Simulation summary

As measured, C2H8N2O3Pt (P212121) has a volume of 9.04 Å³/atom (298 K, diffraction). When C₂H₈N₂O₃Pt (space group P2₁2₁2₁) is calculated with r²SCAN+rVV10, the V/N is 9 Å^3/atom.

When NpAc₂K₃S₆ (space group C2/m) is calculated with r²SCAN+rVV10, the formation energy is -2.1 eV/atom.

We ran DFT (r2SCAN) on Nb2Pd2Pt (space group Immm) and found that its shear modulus is 90.6 GPa, its E is 240 GPa, its Poisson's ratio is 0.32, its mass per unit volume is 12.4 g/cc, its B is 227 GPa and its universal elastic anisotropy (A_U) is 0.84.

When Pd5SnP (space group P4/mmm) is calculated with DFT (r2SCAN), the 4d-projected electron count per Pd site in the occupied bands is 9.3, the E_F-referenced center of mass of the occupied Pd 4d partial DOS is -3.55 eV, the 5s-projected electron count per Sn site in the occupied bands is 1.4, the E_F-referenced center of mass of the occupied Sn 5s partial DOS is -8.22 eV, the 5p-projected electron count per Sn site in the occupied bands is 2.6 and the E_F-referenced center of mass of the occupied Sn 5p partial DOS is -4.39 eV.